Computed values

PbSiGe<sub>2</sub> (space group No. 156) / PET-MAD-S 1.6 (machine-learned potential) / bulk modulus 56 GPa
CeNO<sub>4</sub> (space group No. 141) / SevenNet-l3i5 (machine-learned potential) / bulk modulus 102 GPa
LaIn<sub>3</sub> (space group No. 221) / GGA-PBE / bulk modulus 48 GPa
LiMg2Ag (space group Fm-3m) / vdW-DF-C09 / bulk modulus 49 GPa
elemental silver (space group No. 225) / revPBE / bulk modulus 79 GPa; vs observed: bulk modulus = 103.6 GPa (fcc, 298 K)
ScGa<sub>2</sub>AlN<sub>4</sub> (space group No. 156) / GGA-PBE / bulk modulus 163 GPa
ScLaBiAlO6 (space group R3) / GGA-PBE / bulk modulus 141 GPa
In3GaH12 (space group R-3m) / GGA-PBEsol / bulk modulus 27 GPa
Al<sub>4</sub>NPAs<sub>2</sub> (space group No. 8) / PET-OMat-S (machine-learned potential) / bulk modulus 85 GPa
PbGe7 (space group Pmm2) / PET-MAD-S 1.6 (machine-learned potential) / bulk modulus 54 GPa
PtIrSi (space group F-43m) / GGA-PBEsol / bulk modulus 260 GPa
barium orthostannate (space group No. 139) / GGA-PBE / bulk modulus 95 GPa
Pb<sub>3</sub>SnO (space group No. 221) / r²SCAN / bulk modulus 59 GPa
Hg<sub>5</sub>S<sub>4</sub>Te (space group No. 119) / Stillinger-Weber (force field) / bulk modulus 61 GPa
arsenic(III) sulfide (space group No. 12) / PBE+D3(BJ) / bulk modulus 32 GPa; vs observed: As2S3 (monoclinic alpha (orpiment), P21/c): bulk modulus = 13.3 GPa (300 K, high-pressure powder XRD)
MnCoNi6 (space group P4/mmm) / PET-OMat-S (machine-learned potential) / bulk modulus 181 GPa